| crystal | space group | case | functional | remark | top optical phonon [cm-1] | measured |
|---|---|---|---|---|---|---|
| In<sub>2</sub>AlP<sub>2</sub>As | P3m1 | ε<sub>biax</sub> = -4.5% in the (0001) plane | GGA-PBEsol | without LO-TO splitting | 438 | - |
| AgGaSe2 | P-4m2 | +2.4% uniaxial strain along [110] | GGA-PBEsol | without LO-TO splitting | 256 | unstrained AgGaSe2 (I-42d): highest zone-centre phonon = 254.8 cm⁻¹ (Raman scattering) |
| Mg<sub>2</sub>HgZn<sub>5</sub>Se<sub>8</sub> | P3m1 | keeping the Mg<sub>2</sub>HgZn<sub>5</sub>S<sub>8</sub> lattice | PET-OMat-S+D3(BJ) (machine-learned potential) | without LO-TO splitting | 402 | - |
| Pb6S2Se3Te | P2/m | - | MACE-MPA-0 (machine-learned potential) | without LO-TO splitting | 225 | - |
| LaZnGa<sub>2</sub> | R-3m | - | GGA-PBEsol | without LO-TO splitting | 204 | - |
| Zn8SeTe7 | P-4m2 | - | Stillinger-Weber (force field) | without LO-TO splitting | 299 | - |
| Mg2BeHgZn2Te6 | C2, #5 | under +6.75% shear between [100] and [010] | r²SCAN | without LO-TO splitting | 433 | - |
| CdZn4Se4Te | Cm | on the lattice of MgZn4Se4Te | r²SCAN | without LO-TO splitting | 225 | - |